DFT results

According to PBE+D3(BJ), As3In5P2(11-20) surface [R3m] (d_slab = 4.3 Å) has a calculated bandgap energy of 1.80 eV. In the lab, As3In5P2 (alloy, F-43m) shows a band gap of 0.79 eV (film, 77 K, photoluminescence).
According to r2SCAN, Hf2Zr4Ni3Pt3Ge6 [P-4m2] has a calculated bandgap energy of 0.54 eV.
At the HSE06 level, CdHgTe2(11-20) surface [R3m] (d_slab = 9.2 Å) shows a calculated bandgap energy of 1.65 eV.
According to HSE06@PBE, HfZr2GeO8 [P2/m] has a calculated bandgap energy of 4.15 eV.
According to PBE0@PBE, Al2GaInO6 [Cm] has a calculated bandgap energy of 5.11 eV.
At the HSE06@PBE level, a 2D form of GaIn2SSe2 [Cm] (2 ML) shows a calculated bandgap energy of 1.74 eV.
According to r2SCAN, Rh2Co2NiPtAl6 [Imm2] has a calculated bandgap energy of 0.00 eV.
According to HSE06@PBE, Mg2Si (magnesium silicide) [Fm-3m] has a calculated bandgap energy of 0.61 eV. Experimentally, it has a band gap of 0.77 eV (extrapolated to 0 K).
At the HSE06@PBE level, SnGeBi2Te5 [P1] shows a calculated bandgap energy of 0.38 eV.
At the PBEsol level, the (0001) surface of NiSi2 [P-3m1] (5.3 Å film) shows a calculated bandgap energy of 0.00 eV.
According to PBEsol, Al4GaP3Sb2 [R3m] has a calculated bandgap energy of 0.00 eV.
According to HSE06@PBE, LiNaSe(1 1 0) surface [F-43m] (d_slab = 9.2 Å) (remark: doubtful: the cells may differ in a second way, such as a distortion that only some of them made, so their differences needn't come from the stated change) has a calculated bandgap energy of 3.15 eV.